DFT results

With r2SCAN, we obtain for Fe3Ge in Pm-3n a magnetic moment of 1.99 μ_B/atom. Measurements on Fe3Ge (P63/mmc) find a net moment of 1.64 μB/atom (give or take 0.09, at 5 K, by vibrating-sample magnetometry, on a polycrystal). Calculations on CsCl-type CoSi (ε = +1.6% along [001], all other strain components zero) with r2SCAN yield a magnetic moment of 0.46 μ_B/atom. With WC, we obtain for CrCl3 in Pm-3m (remark: not the ground state) a magnetic moment of 0.75 μ_B/atom. In experiments on CrCl3 (R-3), the saturation moment per atom is 0.72 μB (in a saturating field, magnetometry). Calculations on Cs4IrS4 in C2/m with PBEsol (remark: not the ground state) yield a magnetic moment of 0.33 μ_B/atom. Calculations on Cr2Se2ClI in Pmm2 (+2% biaxial strain in the (001) plane) with r²SCAN+rVV10 yield a magnetic moment of 1.00 μ_B/atom. With LDA, we obtain for Zr5PtFe4 in P4/mmm (ferromagnetic configuration) a magnetic moment of 0.00 μ_B/atom. Calculations on MgMn2NbO6 in P1 with r²SCAN+rVV10 yield a magnetic moment of 0.10 μ_B/atom. Calculations on Ti3VS3Se5 in P3m1 (+3% [1-100] uniaxial strain) with r²SCAN+D3(BJ) yield a magnetic moment of 0.09 μ_B/atom. With optPBE-vdW, we obtain for MgFe4Ga3 in R-3m (at 8 GPa) a magnetic moment of 0.41 μ_B/atom. Calculations on MnRu2Ga in R-3m with HSE06 yield a magnetic moment of 0.00 μ_B/atom. With r2SCAN, we obtain for CrPd3 in I4/mmm a magnetic moment of 0.84 μ_B/atom. With PBEsol+U, we obtain for AgTlCoCl4 in I-4 (spins up-up-down) a magnetic moment of 0.14 μ_B/atom. Calculations on MnCuS2 in R-3m with MVS yield a magnetic moment of 0.91 μ_B/atom. Calculations on FePtCu2 in I-4m2 with PBEsol yield a magnetic moment of 0.83 μ_B/atom. Calculations on VNi2Ge in I4/mmm with LDA (VWN) yield a magnetic moment of 0.14 μ_B/atom. With DD-RSH-CAM, we obtain for C6H6Cl6FeO9Ru2 in P-1 (at 1 GPa) a magnetic moment of 0.13 μ_B/atom. Calculations on Sr2HfNiO6 in P4/mmm (P4/mmm order with 33% unlike pairs) with PBEsol (remark: doubtful) yield a magnetic moment of 0.07 μ_B/atom. With r2SCAN, we obtain for NpNi2Si2 in I4/mmm a magnetic moment of 0.04 μ_B/atom. With PBEsol, we obtain for Nb10FeCo in I4/mmm a magnetic moment of 0.04 μ_B/atom. With rev-vdW-DF2, we obtain for MoZrV2Se8 in P2/m (at 1 GPa) a magnetic moment of 0.10 μ_B/atom. Calculations on Na2LiFeH6 in P-3m1 (↑↑ spin arrangement) with vdW-DF-cx yield a magnetic moment of 0.10 μ_B/atom. Calculations on Ti3CrN4 in R-3m with r2SCAN yield a magnetic moment of 0.26 μ_B/atom. With HSE06, we obtain for CeAuOS in Cmme ([010], [001] shear strain component = +5.4%) a magnetic moment of 0.25 μ_B/atom. With MS0, we obtain for Mn6SSeTe4 in P3m1 a magnetic moment of 2.50 μ_B/atom.